First-principles data

When FeIr₃ (space group I4/mmm, #139) is calculated with PBEsol, the formation energy is 0.0 eV per atom.

When Pt₃Pd (space group I4/mmm, #139) (ε_biax = +1.5% in the (001) plane) is calculated with PET-OMAD-S (machine-learned potential), the volume is 15 Å³ per atom.

When Ca₆ZrSe₈ (space group Fm3̄m, #225) (ε_biax = -0.75% in the (001) plane) is calculated with PET-MAD-S 1.6 (machine-learned potential), the volume is 27 Å³ per atom.

We ran PBEsol on Cd₃Zn₃SeTe₅ (space group P3m1, #156) (+3% [0001] uniaxial strain) and found that its energy relative to the unstrained cell is 5.973 meV/atom and its uniaxial stress, positive in tension is 2.153 GPa.

When NaLaRuH₆ (space group F4̄3m, #216) is calculated with HSE06, the mean electron effective mass is 0.74 electron masses.

We ran r2SCAN on In₃AlPAs₃ (space group R3m, #160) and found that its formation energy is -0.4 eV per atom.

When Sr3Hf3Sb2P4 (space group P-1) is calculated with MS0, the density of states within about 0.4 eV of the Fermi level is 0.179 states/eV per atom.

We ran PBEsol on CsH₂I (space group Pmmn, #59) and found that its volume is 30 Å³ per atom.

We ran PBEsol on ordered Hg₀.₇₅Zn₀.₂₅Te (space group Pm, #6) and found that its bulk modulus is 43 GPa.

When Fe₂Pd₄CuPt (space group Cmmm, #65) (at 4 gigapascals) is calculated with r2SCAN, the net magnetic moment is 1.0 μB per atom.

When VTeSe (space group P2/m) is calculated with HSE06+D3(BJ), the volume is 21 Å³ per atom.

When Zr2AlC MAX phase (space group P63/mmc) is calculated with PBEsol, the volume is 17 Å³ per atom.

When Li3TaO4 (space group C2/m) (-2% biaxial strain in the (001) plane) is calculated with HSE06, the calculated smallest direct gap is 3.904 eV. Measurements on unstrained Li3TaO4 (alloy, Fm-3m) find a smallest direct gap of 4.95 eV (diffuse reflectance).

We ran Stillinger-Weber (force field) on Zn3S2Te (space group R3m) and found that its elastic constant C44 is 26.98 GPa, its Poisson's ratio (Hill average) is 0.344, its longitudinal speed of sound in a polycrystal is 5.743 km/s, its transverse speed of sound in a polycrystal is 2.801 km/s and its elastic Debye temperature is 329.9 K.

We ran GAM on Si₂SO₃ (space group C2, #5) and found that its static dielectric constant is 5.

When MgZn₆O₇ (space group Imm2, #44) is calculated with LDA, the formation energy is -1.8 eV per atom.

When Bi₂O₂BrI (space group P4mm, #99) is calculated with PBEsol+D3(BJ) (remark: doubtful: it relaxed to a cell whose proportions differ from the given one's by over 8%), the elastic constant C13 is 38.01 GPa, the elastic constant C33 is 49.68 GPa, the elastic constant C44 is 31.56 GPa and the Poisson's ratio (Hill average) is 0.261.

When Ta₃Mo₃Sb₂ (space group R32, #155) is calculated with PET-OMat-S (machine-learned potential) (remark: without LO-TO splitting), the highest zone-center phonon frequency is 241 cm⁻¹.

We ran r2SCAN on Ti₂IrSi₂ (space group Immm, #71) and found that its calculated band gap is 0.0 eV.

When ordered Si₀.₅Ge₀.₅ (space group P3m1, #156) (at 4.5 gigapascals) is calculated with GFN1-xTB (tight binding), the lowest optical phonon at the zone centre (negative if imaginary) is 46.27 cm⁻¹.

When MgTiCuIn (space group P4mm, #99) is calculated with PBEsol (remark: without LO-TO splitting), the highest zone-center phonon frequency is 241 cm⁻¹.

We ran r2SCAN on LaIrAs (space group I4₁md, #109) (+2% (100) biaxial strain, out-of-plane dimension fixed) and found that its density of states within about 0.2 eV of the Fermi level is 0.538 states/eV per atom, its energy relative to the unstrained cell is 15.30 meV/atom and its mean in-plane stress, positive in tension is 5.295 GPa.

We ran r2SCAN on Ga₄Al₃P₃Sb₄ (space group R3m, #160) and found that its lowest optical phonon at the zone centre (negative if imaginary) is 32.81 cm⁻¹.

When TaZr₂Mn (space group Immm, #71) is calculated with LDA, the density of states within about 0.2 eV of the Fermi level is 0.976 states/eV per atom and the mean Fermi velocity is 3.663 10⁵ m/s.

We ran r2SCAN on Li₂RaGeSe₄ (space group I4̄2m, #121) and found that its static dielectric constant is 9.

When ZrRhSb (space group F-43m) is calculated with BLYP, the formation energy is -0.9 eV per atom.

We ran MS1 on NaAg₃HfSe₄ (space group P4̄3m, #215) and found that its formation energy is -0.7 eV per atom.

We ran PET-MAD-S 1.6 (machine-learned potential) on VTa₂N₃ (space group R32, #155) and found that its elastic constant C44 is 205.6 GPa, its Poisson's ratio (Hill average) is 0.238, its longitudinal speed of sound in a polycrystal is 7.125 km/s, its transverse speed of sound in a polycrystal is 4.178 km/s and its elastic Debye temperature is 636.6 K.

We ran PET-OMat-S (machine-learned potential) on ordered Mg₀.₇₅Hg₀.₂₅Te (space group P4̄3m, #215) (at 6 gigapascals) and found that its volume is 31 Å³ per atom.

When Sr₂SeF₂ (space group I4/mmm, #139) (in the Ba₂SeF₂ lattice) is calculated with LDA, the calculated smallest direct gap is 2.125 eV.

We ran PBEsol on B4N2PAs (space group R3m) (-1.5% uniaxial strain along [0001]) and found that its volume is 9 Å³ per atom.

When SrH₂PbO₂BrCl (space group Cm, #8) (+3% axial strain along [100] at fixed cross-section) is calculated with HSE06, the calculated band gap is 4.4 eV.